Calculated properties

Task: estimate the TM result for Mn$_{3}$Ge in Pm$\bar{3}$m (uniaxially strained by +3% along [001]).
Answer: electronic DOS in a window of about ±0.2 eV centered on the Fermi energy 1.020 states/eV per atom, average Fermi velocity 2.067 10⁵ m/s, spin polarisation in the vicinity of the Fermi level 38.77 % and largest on-site spin moment 1.891 Bohr magnetons
When Mn3Ge (P63/mmc) is measured, the ordered moment is 2.5 μB (for Mn, roughly, at 100 K, by neutron diffraction, on a powder).

Task: estimate the PET-OMat-S (machine-learned potential) result for ordered Cd$_{0.5}$Hg$_{0.5}$Se$_{0.75}$Te$_{0.25}$ in R3m.
Answer: bulk modulus 40 GPa

Q: What does BLYP give for ScRh$_{4}$Ga$_{3}$ in Pmmm (remark: doubtful: it includes the strain energy of another functional's geometry)?
A: The formation energy from the elements is -0.66 eV per atom.

Task: estimate the LDA result for Zn$_{2}$GaMg in Pmma (remark: doubtful: it includes the strain energy of another functional's geometry).
Answer: formation energy from the elements -0.05 eV per atom